First-principles data

Crystal	Symmetry	Method	Remark	Result	measured
BC7Rb(0001) surface	P-6m2, no. 187	r²SCAN+rVV10	-	surface energy per unit area 0.46 J/m2	-
CdCu3S5Sb	C222, no. 21	r²SCAN+rVV10	-	density ρ 4.81 g/cm3; formation energy with respect to competing phases 35 meV atom⁻¹; atomization energy per atom 3.57 eV atom⁻¹; density of states at the Fermi level 0.13 per eV per atom	-
CrGaNV	Pnma, no. 62	r²SCAN	-	atomic volume 11.7 Å^3/atom	-
Ni13Pt2	P-1, no. 2	r²SCAN	-	atomic volume 11.7 Å^3/atom	-
LaScHfO5	Fdd2	r²SCAN	-	calculated minimum direct band gap 4.46 eV	-
Fe2O19Ti8	Amm2, no. 38	r²SCAN+U	-	spin-spiral energy gain over the lowest collinear state 7.6 meV per magnetic atom; twist rate of the spin spiral 299 ° per nm; spin-spiral period 12 Å; deviation from collinearity of the nearest mutually rotated spins in the spin spiral 89 °	-
Mg2O3V	Cm, no. 8	r²SCAN+U	-	largest atom-resolved magnetic moment 2.21 μ_B; magnetisation μ0M 0.00 T; energy change from FM to the most stable non-FM ordering -193 meV per magnetic atom	-
Ge2La2N5V	P-421m, no. 113	r²SCAN	-	net spin moment 0.00 μB per atom	-
orthorhombic BaSi2	Pnma, no. 62	HSE	-	calculated band gap Eg 1.28 eV	band gap 1.3 eV (orthorhombic BaSi2 type, 300 K, indirect)
O6Rh2SnZn	Cm, no. 8	r²SCAN+rVV10	-	density ρ 7.14 g/cm3; formation energy with respect to competing phases 52 meV atom⁻¹; atomization energy per atom 4.75 eV atom⁻¹; density of states at the Fermi level 0.02 per eV per atom	-
O3Se2Te2	P1, no. 1	r²SCAN+rVV10	-	density ρ 5.55 g/cm3; formation energy with respect to competing phases 29 meV atom⁻¹; atomization energy per atom 3.40 eV atom⁻¹	-
FeReF7	P1	r²SCAN+U+rVV10	the magnetic order is undecided	net spin moment 0.22 μB per atom	-
FeO3Ti	Cc, no. 9	r²SCAN+U	-	atomic volume 10.5 Å^3/atom	FeO3Ti (R-3): volume 10.53 Å³/atom (diffraction)
BFe6P2	P-62m, no. 189	revTPSS	-	density ρ 7.45 g/cm3; density of states at the Fermi level 0.55 per eV per atom	-
CaFe2Ge2	C2/m, no. 12	r²SCAN	-	largest atom-resolved magnetic moment 2.68 μ_B; magnetisation μ0M 0.00 T; unsigned degree of spin polarisation at EF 0.00 %; energy change from FM to the most stable non-FM ordering -41 meV per magnetic atom	-
Fe2S4Ti	P-3m1, no. 164	r²SCAN	-	spin-spiral energy gain over the lowest collinear state 0.0 meV per magnetic atom; twist rate of the spin spiral 0 ° per nm; deviation from collinearity of the nearest mutually rotated spins in the spin spiral 0.00 °	-
K3SrF5	P21/m	r²SCAN	-	density ρ 3.01 g/cm3; formation energy with respect to competing phases 35 meV atom⁻¹; atomization energy per atom 4.30 eV atom⁻¹	-
V2O3	C2/c	r²SCAN+U	-	compression modulus 216 GPa	V2O3 (karelianite, R-3c): bulk modulus 171 GPa (isothermal, pressure derivative assumed 4, high-pressure XRD)
BiMnO3	P21/c	r²SCAN+U	-	ΔHf -1.67 eV atom⁻¹	-
Fe2Ga2Ge3	Pnma, no. 62	r²SCAN	-	atomic volume 15.6 Å^3/atom	-
AlInO5Sr2	Ima2, no. 46	r²SCAN	-	net spin moment 0.00 μB per atom	-
BaMgMoO5	C2/m, no. 12	r²SCAN	-	net spin moment 0.00 μB per atom	-
1T-MnTe2	P-3m1, no. 164	HSE06+D3	-	net spin moment 1.08 μB per atom	-
NNa2Ni	P-3m1, no. 164	r²SCAN	-	compression modulus 62 GPa	-
gamma-Fe2O4Si	-	r²SCAN+U	-	density ρ 4.81 g/cm3; formation energy with respect to competing phases 17 meV atom⁻¹	density 4.85 g/cm³ (spinel)
Al4C2Si	Fd-3m, no. 227	r²SCAN	-	atomic volume 13.9 Å^3/atom	-
Ge5Te3	Cmcm	r²SCAN+rVV10	-	density ρ 5.45 g/cm3; formation energy with respect to competing phases 72 meV atom⁻¹; atomization energy per atom 3.46 eV atom⁻¹; density of states at the Fermi level 0.13 per eV per atom	-
GaMgO4Sc	P2/c, no. 13	r²SCAN+U	-	density ρ 4.34 g/cm3	-
Ga5Ge2	P4/mmm, no. 123	r²SCAN	-	density ρ 6.22 g/cm3; formation energy with respect to competing phases 196 meV atom⁻¹; atomization energy per atom 2.94 eV atom⁻¹; density of states at the Fermi level 0.39 per eV per atom	-
AsCo5O8	R-3m, no. 166	r²SCAN+U	-	elastic shear modulus 68 GPa; modulus of elasticity in tension 180 GPa	-
(C6H16O3N2)Cl2·H2O	P1	HSE	-	calculated band gap Eg 6.51 eV	-
Fe7Co8Sn	I4/mmm	r²SCAN	-	density ρ 8.55 g/cm3; formation energy with respect to competing phases 27 meV atom⁻¹; atomization energy per atom 4.77 eV atom⁻¹; density of states at the Fermi level 0.30 per eV per atom	-